Computed values

vdW-DF-cx predicts that Sr2TlInCl6 (R3, no. 146) has a calculated energy gap of 3.83 eV.
hybrid DFT (HSE06) predicts that CsRbBr2F2 (I4mm) (at 1 GPa) has a calculated energy gap of 3.82 eV.
DD-RSH-CAM gives MgY4Se7 (Cm, no. 8) (+1% uniaxial strain along [010]) a calculated energy gap of 1.69 eV.
DFT (r2SCAN) gives MgCd3Se4 (C2/m, no. 12) a calculated energy gap of 0.33 eV.
DFT-LDA gives MgWSe4 (C2/c) (remark: doubtful: the gap is so narrow that the bands may be crossed or inverted) a calculated energy gap of 0.03 eV.
DD-RSH-CAM+SOC predicts that InAl4P4As (R3m, no. 160) (+1% uniaxial strain along [1-100]) has a calculated energy gap of 1.97 eV.
As measured, AgCd2GaSe4 (Pmn21) has a band gap of 1.7 eV (293 K, optical absorption edge). BLYP predicts that wurtz-stannite AgCd2GaSe4 has a calculated energy gap of 0.44 eV.
DFT (r2SCAN) gives Ba2SSe (R-3m, no. 166) a calculated energy gap of 2.43 eV.